Q: What does LAK give for TaW4Ru (P-3m1)?
A: The calculated electronic band gap is 0.00 eV.

Task: estimate the r²SCAN result for Cu3V2O8 (P-1).
Answer: atomic volume 11.9 Å³ per atom
Measurements on it find a volume of 11.98 Å³/atom (diffraction).

Q: What does HSE give for Cu4SnTe4 (I-42m)?
A: The calculated electronic band gap is 0.00 eV.

Q: What does GGA-PBEsol give for InGa5P3Sb3 (P3m1) (-3% biaxial strain in the (11-20) plane, other dimensions held)?
A: The frequency of the lowest Γ-point optical mode (negative values denote imaginary frequencies) is 17.61 1/cm.

Q: What does HSE give for CaMg2Bi2 (P-3m1)?
A: The calculated smallest direct gap is 1.073 eV.

Task: estimate the GGA-PBEsol result for scandium dioxide (ScO2) (C2/m).
Answer: static relative permittivity 13.1

Q: What does SCAN+rVV10 give for Ba2Ir2CuRhB4 (C222)?
A: The atomic volume is 16.9 Å³ per atom.

Task: estimate the rVV10 result for WMo3S8 (P-6m2).
Answer: frequency of the lowest Γ-point optical mode (negative values denote imaginary frequencies) 18.48 1/cm